First-principles data

A tungsten-for-tantalum substitution in RuSbTa [#216] (1 out of 8) was studied in DFT-PBE (remark: doubtful: the moment doesn't fit the electron count, so bands are partly filled on this k-mesh), where its computed widest gap in the density of states around E_F equals 0.392 eV and its computed E_LUMO − E_HOMO equals 0.000 eV.

ilmenite-type CoO3Ti was studied in DFT-PBE, where its average volume per atom equals 10.4 Å^3/atom. In experiments on it, the volume is 10.27 Å³/atom (diffraction).

Within DFT-PBEsol, the (111) surface of PtIn2 [Fm-3m] (11.0 Å film) is found to have a workfunction of 4.07 eV.

Within DFT-PBEsol, ScIn6GaO12 [R3] (remark: doubtful) is found to have a harmonic mean of the directional hole effective masses of 3.043 mₑ.

Within PET-OMat-S+D3(BJ) (machine-learned potential), MoS3TeW [#6] is found to have an average volume per atom of 19.4 Å^3/atom.

Within PET-OMAD-S+D3(BJ) (machine-learned potential), Mg3O4Zn(010) [#12] (4.5 Å thick layer) is found to have a surface energy γ of 2.68 J/m^2.

Cu5Zn2(001) [#12] (17.5 Å thick layer) was studied in DFT (LDA) (remark: doubtful: it includes the strain energy of another functional's geometry), where its surface energy γ equals 2.39 J/m^2.

Neutral interstitial carbon in C4Nb3Zr [#166] (32-site supercell) was studied in DFT-PBEsol, where its mean density of states in a window of roughly ±0.4 eV centred on E_F equals 0.316 states/eV per atom.

Within DFT (r2SCAN), CoCu2(110) [#139] (5.2 Å thick layer) is found to have a mean density of states in a window of roughly ±0.2 eV centred on E_F of 0.403 states/eV per atom, a spin polarization P close to the Fermi level of -30.04 % and a highest spin magnetic moment among all atomic sites of 1.969 μ_B.

Within DFT-PBE, pyrite CoS2(001) (10.8 Å thick layer) (remark: doubtful: it includes the strain energy of another functional's geometry) is found to have a surface energy γ of 0.24 J/m^2.

Au [#225] was studied in DFT (r2SCAN), where its mean density of states in a window of roughly ±0.4 eV centred on E_F equals 0.293 states/eV per atom.

Al3NP3Y [#8] was studied in vdW-DF-C09, where its average volume per atom equals 19.7 Å^3/atom.